crystal & symmetry & case & method & calculated direct band gap [eV] & measured \\
\hline
YAgSSe & Cmm2 & +2.25% uniaxial strain along [010], other dimensions held & DFT-HSE06 & 1.855 & - \\
Sc3AlN4 & C2/m & +0.75% biaxial strain in the (001) plane & DFT (LDA) & 1.183 & - \\
ScAlCO & No. 186 & -1.6% uniaxial strain along [1-100] & mTASK & 3.314 & - \\
4H-SnS2 & P63mc & -2.4% uniaxial strain along [11-20] & r2SCAN+D3(BJ) & 1.883 & unstrained SnS2 (P-3m1): smallest direct gap 2.88 eV (optical measurement) \\
RbAgPo & No. 129 & - & DFT-HSE06 & 0.808 & - \\
MgBeGeSiAs$_4$ & No. 82 & on the lattice of MnBeGeSiAs4 & DFT (LDA) & 1.209 & - \\
rhombohedral BN & - & at 1.5 GPa & sX-LDA & 5.907 & BN (hexagonal (layered), P63/mmc): smallest direct gap 6.42 eV (film, 300 K, photocurrent excitation spectroscopy) \\
InGaAlBSb$_4$ & No. 82 & - & DFT-HSE06 & 1.019 & - \\
Ba2In2O5 & Ima2 & +1.2% uniaxial strain along [100] & vdW-DF3-opt2 & 0.805 & Ba2In2O5 (Ima2): optical gap 2.94 eV (at an unstated temperature, by diffuse reflectance spectroscopy, on a polycrystal) \\
Al5P2As2Sb & Imm2 & at 2 GPa & DFT-HSE06 & 1.631 & - \\
rock-salt CaO & Fm-3m & - & TASK & 5.623 & smallest direct gap 6.88 eV (NaCl structure, 2 K, at X) \\
AgCuZnSnSe4 & I-4 & - & DFT-HSE06 & 0.864 & AgCuZnSnSe4 (alloy, I-4): band gap 1.12 eV (film) \\